First-principles data

formula & symmetry & case & experiment & method & theoretical direct band gap [eV] \\
\hline
α-cristobalite SiO2 & - & - & SiO2 (P42/mnm): optical gap 8.75 eV (single crystal, 290 K, optical absorption threshold) & HSE06@PBE & 7.263 \\
ordered Mg0.75Zn0.25S(110) surface & P4/mmm, #123 & 7.6 Å thick film & - & LDA & 1.669 \\
LiOH & P4/nmm, #129 & sheet, 3-layer-thick film & - & HSE06@PBE & 5.524 \\
Y2O3(0001) surface & R-3c, #167 & 10.1 Å thick film & bulk Y2O3 (Ia-3): band gap 5.6 eV (approximate value) & HSE06@PBE & 3.946 \\
Li2HfF6(10-10) surface & P-31m, #162 & 4.3 Å thick film & - & r²SCAN & 8.373 \\
chlorargyrite (AgCl) & - & (001) surface, 16.8 Å thick film & bulk AgCl (Fm-3m): smallest direct gap 5.1 eV (roughly, at an unstated temperature, from the absorption edge) & HSE06 & 3.805 \\
ordered InSe0.5S0.5 & P3m1, #156 & sheet, layer count 1 & - & GLLB-SC & 3.141 \\
AlPS4(100) surface & I-4, #82 & 11.1 Å thick film & - & HSEsol & 3.117 \\